DFT results

According to RPBE, cubic BaSnHfTiO6 (F-43m) has a theoretical band gap of 2.38 eV.
According to PET-MAD-S 1.6 (machine-learned potential), orthorhombic Pb2CGe (Pmn2_1) has a shear modulus (Hill average) of 27.69 GPa and a Young's modulus (Hill average) of 71.37 GPa.
At the PET-MAD-S 1.6+D3(BJ) (machine-learned potential) level, trigonal Tl4Ga4S3Se5 (P3m1) (-2% (0001) biaxial strain) shows an energy relative to the unstrained cell of 6.201 meV/atom and a mean in-plane stress, positive in tension of -1.940 GPa.
According to DFT (PBEsol), Ag2TaNbO6 (R-3) (+2% uniaxial strain along [0001]) has an energy relative to the unstrained cell of 2.197 meV/atom and a uniaxial stress, positive in tension of 3.144 GPa.
At the DFT (PBEsol) level, Nb2TiVO8 (Cm) (-0.75% uniaxial strain along [010]) shows a longest distance from V to its first shell of neighbours of 2.190 Å and a mean transverse strain of 0.294 %.
According to CHGNet 0.3.0 (machine-learned potential), sinoite (disilicon dinitride oxide) (+2% (100) biaxial strain) has an energy relative to the unstrained cell of 8.313 meV/atom and a mean in-plane stress, positive in tension of 5.312 GPa.
According to optB86b-vdW, tetragonal Ba2CoZnS4 (P4/mmm) has a theoretical band gap of 0.00 eV.
According to r²SCAN+rVV10, orthorhombic Ge3SiO8 (Cmmm) has an energy relative to the Immm order of -3.402 meV/atom.
At the DFT-LDA level, monoclinic Pt3IrGe2Si2 (Pm) (+3% (010) biaxial strain) shows a density of states within about 0.2 eV of the Fermi level of 0.258 states/eV per atom.
According to DFT (PBEsol), tetragonal rutile tin dioxide (+2% (001) biaxial strain) has a volume of 12.5 Å³ per atom. In experiments on unstrained SnO2 (P42/mnm), the volume is 11.97 Å³/atom (diffraction).
At the DFT (PBE) level, monoclinic zirconium titanate (Pc) (in the HfZrO4 lattice) (remark: doubtful) shows a hole mass (harmonic mean over directions) of 2.481 m_e.
According to DFT (PBEsol), MoZrCN (P4/mmm) (on the lattice of HfZrCN) has a mean distance to the nearest neighbour of 2.290 Å and a mean distance from the Mo site to its 6 nearest neighbours of 2.290 Å.